{"formula": "Cu₂ZnSiTe₄", "sg": "Pmn2₁", "xc": "r²SCAN", "net magnetic moment [μB/atom]": 0.00}
{"formula": "WRuB", "sg": "Pnma", "case": "without spin polarization", "xc": "r²SCAN", "formation energy [eV/atom]": -0.22}
{"formula": "BaZn2As2", "sg": "P-3m1", "xc": "PBE", "net magnetic moment [μB/atom]": 0.00}
{"formula": "lithium hexafluoroplumbate (Li₂PbF₆)", "sg": "P321", "xc": "HSEsol", "volume [Å³/atom]": 11.7}
{"formula": "BaRh4As12", "sg": "Im-3", "xc": "r²SCAN", "theoretical band gap [eV]": 0.00}
{"formula": "CsBaCl₃", "sg": "Pnma", "xc": "r2SCAN+rVV10", "formation energy [eV/atom]": -2.72}
{"formula": "RbPbSb", "sg": "Imm2", "xc": "r2SCAN, of the electrons alone, at long wavelengths", "refractive index": 4.177, "birefringence": 1.508}
{"formula": "Fe3Ni4As4", "sg": "I-42m", "xc": "r²SCAN", "largest atomic moment [μB]": 3.22, "magnetisation [T]": 0.84, "size of the spin polarisation at Fermi level [%]": 100, "lead of parallel spins over the best other order [meV per magnetic atom]": 34}
{"formula": "BeP₂O₄F₄", "sg": "I2₁3", "xc": "r2SCAN+rVV10", "formation energy [eV/atom]": -2.75}
{"formula": "Sr2FeRuO6", "sg": "P-1", "xc": "r2SCAN+U", "theoretical least direct gap [eV]": 1.17}
{"formula": "Heusler Ni2MnSn", "sg": "Fm-3m", "xc": "r2SCAN+rVV10", "largest atomic moment [μB]": 3.82, "magnetisation [T]": 0.95, "size of the spin polarisation at Fermi level [%]": 22, "lead of parallel spins over the best other order [meV per magnetic atom]": 85, "measured": "saturation magnetisation = 0.754 T (full Heusler, approximate value)"}
{"formula": "YMgAl", "sg": "F-43m", "xc": "r²SCAN", "formation energy [eV/atom]": -0.14}
{"formula": "GdIr₂", "sg": "P6₃/mmc", "xc": "PBE", "formation energy [eV/atom]": -0.77, "measured": "GdIr2 (Fd-3m): formation enthalpy = -210 kJ/mol (powder, direct synthesis calorimetry)"}
{"formula": "CuFeSe2", "sg": "Fmm2", "xc": "r²SCAN", "largest altermagnetic splitting [eV]": 0.33, "mean altermagnetic splitting [eV]": 0.069, "lead of the best altermagnetic order over the best other [meV per magnetic atom]": 23.3}
{"formula": "CsCu₂CrSe₄", "sg": "Ama2", "xc": "r²SCAN", "formation energy [eV/atom]": -0.66}
{"formula": "NaClF₂", "sg": "P3₁21", "xc": "r²SCAN", "Debye mean of the sound speeds [km/s]": 1.59, "highest sound speed in any direction [km/s]": 4.12, "lowest sound speed in any direction [km/s]": 0.83, "acoustic impedance of a polycrystal [MRayl]": 8.8, "least lattice thermal conductivity at 300 K by Cahill's model [W/(m K)]": 0.55}
{"formula": "KLaCrOsO₆", "sg": "F4̄3m", "xc": "r²SCAN", "net magnetic moment [μB/atom]": 0.60}
{"formula": "PbSnTe₂", "sg": "R3̄m", "xc": "rev-vdW-DF2", "volume [Å³/atom]": 33.5}
{"formula": "In(TeO₃)Cl", "sg": "P2₁/c", "xc": "an optimally tuned hybrid with spin-orbit coupling", "theoretical band gap [eV]": 5.00}
{"formula": "Rb₂MgNi₂Se₄", "sg": "Fmmm", "xc": "r2SCAN+rVV10", "formation energy [eV/atom]": -0.87}
{"formula": "TiIBr₂", "sg": "C2/m", "xc": "r2SCAN+U+rVV10", "net magnetic moment [μB/atom]": 0.00}
{"formula": "FeSbO4", "sg": "P-421m", "xc": "HSE06", "largest atomic moment [μB]": 4.04, "magnetisation [T]": 0.00, "lead of parallel spins over the best other order [meV per magnetic atom]": -80}
{"formula": "LiGd₂MgAl₂", "sg": "C2/m", "xc": "r²SCAN", "largest atomic moment [μB]": 7.50, "magnetisation [T]": 0.00, "size of the spin polarisation at Fermi level [%]": 0.0, "lead of parallel spins over the best other order [meV per magnetic atom]": -64}
{"formula": "Ni₂Ir₃Be", "sg": "P4/mmm", "xc": "r²SCAN", "largest atomic moment [μB]": 0.51, "magnetisation [T]": 0.00, "size of the spin polarisation at Fermi level [%]": 0.0, "lead of parallel spins over the best other order [meV per magnetic atom]": -6}